Q: What does DFT-r2SCAN give for Rb3GaF6 (P-1)?
A: The volume is 18.1 Å^3/atom.

Q: What does DFT-HSE06 give for Li₂NaTa₃O₉ (P3̄m1)?
A: The volume is 12.2 Å^3/atom.

Experiment gives unstrained InAs (F-43m) a volume of 27.79 Å³/atom (diffraction).
Q: What does r2SCAN+D4 give for WZ indium monoarsenide (-3% (0001) biaxial strain)?
A: The volume is 27.0 Å^3/atom.

Q: What does r2SCAN+D3(BJ) give for Bi₃GaSe₆ (R3m)?
A: The volume is 27.1 Å^3/atom.

Q: What does DFT-HSE06 give for Sc₂GeTe (P6₃/mmc)?
A: The volume is 23.3 Å^3/atom.

Q: What does DFT-r2SCAN give for BaIr₂As₂ (I4/mmm)?
A: The volume is 21.5 Å^3/atom.

Task: estimate the vdW-DF3-opt2 result for Sc₃ZrCu₂ (P4/mmm).
Answer: volume 18.7 Å^3/atom

Task: estimate the PET-OMat-S (machine-learned potential) result for CaMgIn (I4/mmm).
Answer: volume 28.5 Å^3/atom